Within r²SCAN, holmium titanate pyrochlore is found to have a volume of 11.5 Å3/atom.
Ca3YbN [R3m, #160] was studied in r²SCAN, where its volume equals 29.6 Å3/atom.
Within r²SCAN, CaLaH5 [R3m, #160] is found to have a volume of 12.1 Å3/atom.
PO2 [Pnma, #62] was studied in HSE06, where its volume equals 13.1 Å3/atom.
Within r²SCAN+rVV10, YBS3 [R32] is found to have a volume of 22.2 Å3/atom.
InPb3 [R-3m, #166] was studied in r²SCAN, where its volume equals 30.1 Å3/atom.
LaI2 [I4/mmm] was studied in r²SCAN, where its volume equals 38.3 Å3/atom. In the lab, it shows a volume of 35.81 Å³/atom (diffraction).
Rb2NbVO6 [P21/m, #11] was studied in GGA-PBEsol, where its volume equals 16.9 Å3/atom.